Simulation summary

TaTi3Si8 (space group Cm) / r2SCAN / volume per atom 14 Å^3/atom
Sn5Pb5S6Te4 (space group Cm), +2.4% biaxial strain in the (100) plane / PBE / volume per atom 32 Å^3/atom
C, 2D sheet, +1.6% biaxial strain in its plane / SCC-DFTB+LJ (tight binding) (remark: without LO-TO splitting) / highest-frequency Γ mode without LO–TO splitting 1657 cm⁻¹
GaScCu2O4 (space group P-3m1) / r2SCAN (remark: doubtful) / directional harmonic mean hole mass ⟨1/m_h*⟩⁻¹ 1.302 m_e
GeSi2 (space group Imm2), -0.8% biaxial strain in the (001) plane / PBEsol (remark: without LO-TO splitting) / highest-frequency Γ mode without LO–TO splitting 484 cm⁻¹
ordered Ga0.5Al0.5 (space group R-3m), -3% biaxial strain in the (0001) plane / PBE+D4 (remark: doubtful: the k-mesh, or the interpolation on it, may be too coarse) / volume per atom 16 Å^3/atom
FeMnSr2O5 (space group Fmmm) / PBE+U / magnetization M 0.1 Bohr magnetons per atom
CrNbCN (space group P3m1) / MACE-MPA-0 (machine-learned potential) (remark: without LO-TO splitting) / highest-frequency Γ mode without LO–TO splitting 440 cm⁻¹
Y4Sb2Se3 (space group P-43m), on the lattice of Y4Sb2Te3 / PBE / directional harmonic mean hole mass ⟨1/m_h*⟩⁻¹ 0.210 m_e
RuWN (space group P4/nmm), -2.4% uniaxial strain along [100] / LDA / theoretical band gap 0.0 eV
paraelectric NbLiO3 / PBEsol / wavenumber of the lowest-lying optical phonon at the Brillouin zone centre (negative if imaginary) -199.1 cm⁻¹ / one-third of the trace of the high-frequency dielectric tensor 6.400 / directionally averaged long-wavelength refractive index 2.530 / Δn (n_e − n_o) 0.139 [lab value: NbLiO3 (R3c): electronic permittivity 4.5 (single crystal, at 1060 nm, square of refractive index at 1.06 um), size of the birefringence 0.09 (single crystal, at 589 nm); NbLiO3 (trigonal, R3c): refractive index 2.286 (at 633 nm)]
PtFe5Mn2B4 (space group Pm) / PET-OMat-S (machine-learned potential) / Voigt–Reuss–Hill shear modulus 102.9 GPa / Young's modulus E in the Hill approximation 258.4 GPa / isotropic Poisson ratio (VRH) 0.256 / polycrystalline longitudinal sound velocity 5.883 km/s / v_t (polycrystal) 3.370 km/s / Debye temperature from elastic constants 524.7 K
LiPO3 (space group R3m) / PBE+D3(BJ) / volume per atom 16 Å^3/atom [lab value: LiPO3 (P21/c): volume 11.91 Å³/atom (diffraction)]
double perovskite WCuSr2O6 / PBE (remark: doubtful) / density of electronic states g(E) within roughly 0.2 eV on either side of the Fermi level 0.112 states/eV per atom / spin polarization around the Fermi energy -39.27 %
cubic perovskite SnCsF3 / PBE / heat of formation -2.4 eV per atom
PbSn3SeS3 (space group Imma) / PBEsol / heat of formation -0.5 eV per atom
B2AlAsSb2 (space group P3m1) / PBEsol / c33 206.7 GPa / c44 50.47 GPa / directional harmonic mean hole mass ⟨1/m_h*⟩⁻¹ 0.231 m_e
PtCo3GeSi3 (space group R3), +1.5% biaxial strain in the (11-20) plane, other dimensions held / PBE / avg. NN distance r_NN 2.383 angstrom / d_min(Si–first shell) 2.361 angstrom / longest Si–X distance (X = first-shell neighbor) 3.065 angstrom
rutile TeO2 / r2SCAN / density of electronic states g(E) within roughly 0.2 eV on either side of the Fermi level 0.033 states/eV per atom
Cd6S5Te (space group P3m1) / LAK / electron band mass 0.15 m_e
MgLi2C2O6 (space group R-3) / PBEsol (remark: without LO-TO splitting) / highest-frequency Γ mode without LO–TO splitting 1432 cm⁻¹
Ga2InSb2As (space group P3m1) / PBEsol / heat of formation -0.1 eV per atom
ZrAl2PbO6 (space group R32) / TPSS (remark: doubtful: it includes the strain energy of another functional's geometry) / heat of formation -2.7 eV per atom
PrCr4Al8 (space group I4/mmm) / PBE / unit-cell parameter a 9.033 angstrom / lattice constant c 5.065 angstrom [lab value: a = 9.033, c = 5.128 Å (CeMn4Al8 type)]